Simulation summary

WC gives Cu3Au-type Ni₃Sn a volume of 12.7 Å³ per atom. In the lab, it shows a volume of 13.03 Å³/atom (diffraction). r2SCAN+D3(BJ) predicts that ScPS₄ (scandium thiophosphate) (#2) (-0.75% biaxial strain in the (001) plane) has a volume of 21.5 Å³ per atom. HSE06 gives the Ta-Nb-Pt compound TaNbPt (#69) a volume of 17.5 Å³ per atom. SevenNet-l3i5+D3(BJ) (machine-learned potential) gives C₄H₄N₆O₅ (#14) a volume of 9.6 Å³ per atom. In experiments on C4H4N6O5 (P21/c), the volume is 9.84 Å³/atom (294 K, diffraction).